With r2SCAN+D3(BJ), we obtain for antimony triiodide (P63) (-1.2% [11-20] uniaxial strain) a hole effective mass mh* harmonically averaged over directions of 3.609 m_e, an energy difference ΔE with respect to the unstrained lattice of 0.314 meV per atom and a uniaxial stress (tension positive) of -0.191 GPa.
Calculations on Ag3Au (R-3m) with EAM (force field) yield a cell volume per atom of 17 Å^3/atom.
With DFT-PBEsol, we obtain for Al3La3N2O6 (Cm) (+3% [010] uniaxial strain) a calculated band gap of 2.3 eV.
Calculations on MoN2Zr (P-6m2) (under biaxial strain of +1% in the (10-10) plane) with r2SCAN+rVV10 yield an average DOS within approximately ±0.2 eV of the Fermi level of 0.321 states/eV per atom.
With DFT-r2SCAN, we obtain for N2TiZr (P4/mmm) a cell volume per atom of 11 Å^3/atom.
Calculations on CoHf3Pd2Si3 (P21/m) with DFT-PBE yield a maximum site-projected spin moment of 0.000 Bohr magnetons.
Calculations on orthorhombic La2O5Ti (+1.6% [100] uniaxial strain) with DFT-r2SCAN yield a cell volume per atom of 16 Å^3/atom. Experiment gives unstrained La2O5Ti (Pnma) a volume of 15.46 Å³/atom (293 K, diffraction).
Calculations on AlB4As5 (R3m) with DFT-PBEsol yield an average DOS within approximately ±0.2 eV of the Fermi level of 0.053 states/eV per atom.
Calculations on Hf3O8Zr (C2/m) with DFT (LDA) yield a minimum distance from O to its nearest neighbors of 2.064 Å and a distance from O to its farthest first-shell neighbor of 2.075 Å.
Calculations on GeSiO4 (C2) with HSE06@PBE yield a calculated band gap of 5.8 eV.
With AM05, we obtain for cubic antiperovskite CMn3Zn (alternating spin-up and spin-down (111) planes) a calculated band gap of 0.0 eV.
With DFT-PBE, we obtain for AlGa3P4 (Pmm2) (-3% [001] uniaxial strain) a hole effective mass mh* harmonically averaged over directions of 0.244 m_e, an energy difference ΔE with respect to the unstrained lattice of 5.444 meV per atom and a uniaxial stress (tension positive) of -2.624 GPa.
Calculations on In2TeP (R-3m) with SevenNet-0 (machine-learned potential) yield a cell volume per atom of 26 Å^3/atom.
With MACE-MPA-0 (machine-learned potential), we obtain for Bi2KLiO6 (R3) a Hill-averaged shear modulus GH of 37.14 GPa, a Young's modulus E in the Hill approximation of 93.06 GPa, a C11 of 120.7 GPa, a C12 of 42.69 GPa, a C13 of 33.56 GPa and a C33 of 106.3 GPa.
With DFT-PBEsol, we obtain for H4K2Pt (I4/mmm) (-1.6% [100] uniaxial strain) a lowest Γ-point phonon frequency excluding acoustic modes (imaginary reported as negative) of 93.92 cm⁻¹.
Calculations on AsCs2I6K (Fm-3m) with DFT-r2SCAN (remark: doubtful) yield a hole effective mass mh* harmonically averaged over directions of 1.191 m_e.
With DFT-PBEsol, we obtain for CsRbAl2BrCl5 (Imm2) (on the lattice of CsRbTl2BrCl5) a calculated band gap of 2.3 eV.
With PBE0@PBE, we obtain for 2H-aluminum phosphide (pressurized to 0.5 GPa) a calculated smallest valence-to-conduction band gap at the same k-point of 3.905 eV. Experiment gives AlP (cubic, F-43m) at ambient pressure a smallest direct gap of 3.6 eV (4.2 K, at Γ point).
Calculations on CdHgSe2 (P3m1) (under biaxial strain of +0.5% in the (0001) plane) with DFT-r2SCAN (remark: doubtful: the gap is so narrow that the bands may be crossed or inverted) yield a calculated band gap of 0.1 eV.
With DFT (LDA), we obtain for a 2D slab of SeTeZr (uniaxial ΔL/L0 = +2% along the in-plane direction orthogonal to a shortest lattice vector) an average DOS within approximately ±0.2 eV of the Fermi level of 0.261 states/eV per atom, an energy difference ΔE with respect to the unstrained lattice of 1.692 meV per atom and a uniaxial stress (tension positive) of 0.853 N/m.
Calculations on IrOsS4 (P2/m) with rVV10 yield a cell volume per atom of 18 Å^3/atom.
With DFT-PBEsol, we obtain for a 2D slab of HfMoS4 (+1.5% in-plane biaxial strain) an energy difference ΔE with respect to the unstrained lattice of 5.659 meV per atom and a mean normal membrane stress (tension positive) of 1.974 N/m.
Calculations on GeSi6C7 (R3m) with SevenNet-0 (machine-learned potential) yield a formation energy per atom of -0.2 eV per atom.
With LDA (VWN), we obtain for B2 cobalt aluminide (+2% [111] uniaxial strain) an average DOS within approximately ±0.2 eV of the Fermi level of 0.473 states/eV per atom and an average Fermi velocity of 3.070 10⁵ m/s.